Computed values

| Formula | Symmetry | System | Functional | Atomic volume [Å³/atom] | experiment |
|---|---|---|---|---|---|
| Ti3S5 (titanium sulfide) | #15 | - | DFT-PBEsol | 17.3 | - |
| WCoSi (tungsten cobalt silicide) | #216 | - | DFT-PBEsol | 13.9 | - |
| Co-Ag-Al compound Co2Ag3Al3 | #123 | - | PET-OMat-S (machine-learned potential) | 14.6 | - |
| HfFe2Pd9 | P4/mmm | - | DFT-PBEsol | 14.5 | - |
| Ba-Ni compound BaNi3 | #166 | -3% isotropic strain within the (0001) plane | DFT-PBEsol | 17.8 | - |
| Rb2Sc2Bi2S (rubidium scandium bismuth sulfide) | #139 | - | optPBE-vdW | 33.6 | - |
| Y2Pt6Al | C2/m | - | DFT-PBEsol | 17.6 | - |
| AlGeTaO6 | #102 | - | SevenNet-0 (machine-learned potential) | 10.3 | - |
| GaVO4 | Pnc2 | - | mBEEF | 9.8 | - |
| Sc4SnAsTe2 | #10 | - | r²SCAN+rVV10 | 24.0 | - |
| Pt-Cu-Al compound Pt5Cu2Al7 | #65 | -1.6% isotropic strain within the (001) plane | DFT-r2SCAN | 13.8 | - |
| Ti2Sn | P63/mmc | - | DFT-r2SCAN | 18.1 | volume 17.81 Å³/atom (diffraction) |
| CaAgCl6 (calcium silver chloride) | #166 | - | DFT-r2SCAN | 27.8 | - |
| TiV2N (titanium vanadium nitride) | #129 | - | DFT-r2SCAN | 11.6 | - |
| La2CdZnAs2O2 | #115 | - | MACE-MPA-0 (machine-learned potential) | 19.7 | - |
| MgCu2SiSe4 | I-42m | - | DFT (LDA) | 21.6 | MgCu2SiSe4 (Pmn21): volume 21.98 Å³/atom (293 K, diffraction) |
| Co-Cu compound Co5Cu7 | #65 | - | EAM (force field) | 11.5 | - |
| YScTl2Te4 (yttrium scandium thallium telluride) | #10 | - | PET-OMAD-S (machine-learned potential) | 31.5 | - |
| Dy-Co-Ga compound DyCoGa5 | #123 | - | PET-OMat-S (machine-learned potential) | 17.4 | - |
| Zr-W compound Zr3W2 | #139 | - | HSE03 | 19.9 | - |
| V2MoTe6 (vanadium molybdenum telluride) | #12 | +0.75% uniaxial deformation along [100] | rVV10 | 26.2 | - |
| C5H4Br2OS2 | #15 | - | MACE-MPA-0+D3(BJ) (machine-learned potential) | 15.7 | volume 15.00 Å³/atom (100 K, diffraction) |
| CdCN2 | #166 | - | optPBE-vdW | 13.8 | volume 13.10 Å³/atom (diffraction) |
| Bi8Te3 (bismuth telluride) | #166 | at 4 GPa | PET-OMAD-S (machine-learned potential) | 31.2 | - |